Computed values

DFT (PBEsol) predicts that Ni5Fe3 [R-3m] (-0.8% (0001) biaxial strain) has a volume per atom of 10.5 Å³/atom. rVV10 gives C2H6O6 [P2_1/c] a volume per atom of 8.2 Å³/atom. Experiment gives it a volume of 8.75 Å³/atom (100 K, diffraction). DFT (PBEsol) predicts that Mg3WCu12 [P4/mmm] has a volume per atom of 12.7 Å³/atom. DFT (PBEsol) predicts that Ru5Rh3 [P2/m] (at 4 GPa) has a volume per atom of 13.3 Å³/atom. GFN1-xTB (tight binding) predicts that Al6NP3As2 [Pm] has a volume per atom of 19.8 Å³/atom. mBEEF gives ScMgS2 [R-3m] a volume per atom of 17.7 Å³/atom. DFT (r2SCAN) predicts that InGeTe2 [R-3m] has a volume per atom of 28.3 Å³/atom. PET-OMat-S (machine-learned potential) gives Sn2AgPdCa [I-4m2] a volume per atom of 24.2 Å³/atom.